Formula  Symmetry  Case  Functional  Remark  Result  experiment
ordered Zn0.75Cd0.25O  P-43m  -  SevenNet-0 (machine-learned potential)  -  G_VRH 31.53 GPa; aggregate Young's modulus Y (VRH) 87.03 GPa; highest Gamma-point phonon wavenumber of the calculated cell 484.7 cm^-1; alloy formation enthalpy from the F-43m parent compounds ZnO and CdO 19.08 meV atom⁻¹; Hill-averaged Poisson ratio 0.380; polycrystalline longitudinal sound velocity 5.333 km s⁻¹  -
gallium monosulfide  -  neutral Ga vacancy in a sheet, supercell size: 36 atoms  vdW-DF2  -  computed widest band gap in the vicinity of the Fermi level 1.601 eV; computed E_LUMO − E_HOMO 0.000 eV  -
wurtzite magnesium telluride  -  (10-10) face, t_film = 4.0 Å  HSE06@PBE  -  computed direct band gap 3.648 eV  bulk MgTe (β, wurtzite, P63mc): band gap = 3.49 eV (direct)
strontium monotelluride  -  thin (001)-oriented layer, thickness ≈ 13 Å, Ca substituted for the outermost Sr  LAK  -  IP 5.16 eV  -
metallic rhodium  -  thin (111)-oriented layer, thickness ≈ 9 Å, Cu substituted for the outermost Rh  revPBE  -  WF 4.52 eV  -
ordered Mg0.4Cd0.6Te  Cm  neutral Te vacancy (site 2 of 5), 30-atom host supercell, chemical potentials taken from the elemental phases  r2SCAN  -  E_f 3.60 eV  -
MgCuAl2  Cmcm  (001) surface, 14.1 Å film  PET-OMat-S (machine-learned potential)  -  surface energy σ 1.35 J m⁻²  -
α-molybdenum(IV) telluride  -  2D slab, layer count 2  LDA  -  computed band-gap energy 0.89 eV  MoTe2 (P63/mmc): optical gap = 1.1 eV (nanostructure, 1 layer, absorption spectrum)
CaScPt4  F-43m  neutral Pt-on-Sc antisite defect, 24-atom host supercell, chemical potentials taken from the elemental phases  PBEsol  -  E_f 2.62 eV  -
PtNi2  P2/m  (001) surface, 18.8 Å film  PBEsol  -  D(E) averaged from about 0.2 eV below to about 0.2 eV above EF 1.639 states/eV per atom; spin polarisation in the vicinity of the Fermi level -62.73 %; maximum local spin moment 0.801 μB  -
B12Ge2C  Cm  -  PBEsol  doubtful  hole conductivity effective mass (directional harmonic mean) 0.813 m0  -
manganese(II) tungstate  P2/c  (001) face, t_film = 5.0 Å  r2SCAN  doubtful: it includes the strain energy of another functional's geometry  surface energy σ 0.92 J m⁻²  -